DFT results

1. orthorhombic MoNb2TaS8 in Pmm2, no. 25, +0.5% [100] uniaxial strain: GFN1-xTB (tight binding) (remark: doubtful: the cells may differ in a second way, such as a distortion that only some of them made, so their differences needn't come from the stated change) volume 16.6 Å³/atom
2. Ca2SO in Pmma: MACE-MPA-0 (machine-learned potential) volume 18.6 Å³/atom
3. tetragonal Cu3AsTe4 in I-42m, no. 121: r2SCAN volume 26.5 Å³/atom
4. orthorhombic Al3Ti2W in Amm2, no. 38, +2.4% [001] uniaxial strain: r2SCAN volume 15.7 Å³/atom
5. tetragonal CoTa2Si2 in P4/mbm, no. 127: TM volume 13.9 Å³/atom
6. tetragonal Cu2BaO2 in I41/amd, no. 141: optB88-vdW volume 16.8 Å³/atom [experiment: volume = 16.48 Å³/atom (diffraction)]
7. tetragonal Cu2PtMn in P4/mmm, no. 123: LDA volume 12.5 Å³/atom
8. orthorhombic Sn8AuCu in C222, no. 21, +1.6% equibiaxial strain in (010): r2SCAN volume 24.9 Å³/atom
9. hexagonal SnMnScN in P-6m2, no. 187: PBEsol volume 14.7 Å³/atom
10. rhombohedral Ba2TlKBr6 in R3, no. 146: PET-OMAD-S (machine-learned potential) volume 41.1 Å³/atom
11. orthorhombic WV2O8 in Cmm2, no. 35, -1% equibiaxial strain in (001): r2SCAN volume 12.8 Å³/atom
12. tetragonal Zn3Cd2Se5 in I-4m2, no. 119, +2.4% equibiaxial strain in (001): r²SCAN+D3(BJ) volume 25.0 Å³/atom
13. orthorhombic MgCdSeTe in Pmn21, no. 31: PBEsol volume 30.1 Å³/atom
14. orthorhombic PbZnAg2Ba in Imm2, no. 44: HSE06 volume 26.4 Å³/atom
15. rhombohedral copper stannate (CuSnO3) in R-3, no. 148: SevenNet-0 (machine-learned potential) volume 11.7 Å³/atom
16. orthorhombic PtNi3V6 in Amm2, no. 38, under 8 GPa pressure: SevenNet-l3i5 (machine-learned potential) (remark: doubtful: it relaxed to a cell whose proportions differ from the given one's by over 8%) volume 12.5 Å³/atom